First-principles data

Formula, Symmetry, Functional, Remark, Highest zone-center phonon frequency [cm-1], experiment
CaAg₂I₄, "C2/m, No. 12", PBEsol, without LO-TO splitting, 187, -
Ni₅Mn, "Cmmm, No. 65", PET-OMat-S (machine-learned potential), without LO-TO splitting, 282, -
OsRbCsCl₄Br₂, "I-4m2, No. 119", PET-OMat-S (machine-learned potential), without LO-TO splitting, 315, -
PbTe, "P6₃/mmc, No. 194", MACE-MPA-0 (machine-learned potential), without LO-TO splitting, 85, "PbTe (Fm-3m): highest zone-centre phonon = 31.7 cm⁻¹ (a transverse optical mode, at 300 K)"
Sn₂BaO₅, "C2/m, No. 12", rigid-ion Morse (force field), without LO-TO splitting, 801, -
Zn₄SSe₂Te, "Pmm2, No. 25", Stillinger-Weber (force field), without LO-TO splitting, 429, -
Ag8Sn3, C2/m, PBEsol, without LO-TO splitting, 146, -
SnHfSr₂O₆, "C2/m, No. 12", MACE-MPA-0 (machine-learned potential), without LO-TO splitting, 734, -
Mn₄SrBaO₈, "P-31m, No. 162", PET-OMat-S (machine-learned potential), without LO-TO splitting, 510, -
CuIrW, "I4mm, No. 107", PET-OMat-S (machine-learned potential), without LO-TO splitting, 223, -
Co₃MoB₂, "P6/mmm, No. 191", PET-OMat-S (machine-learned potential), without LO-TO splitting, 732, -
Te₂SbAsCl₂, "Cm, No. 8", PET-MAD-S 1.6+D3(BJ) (machine-learned potential), without LO-TO splitting, 247, -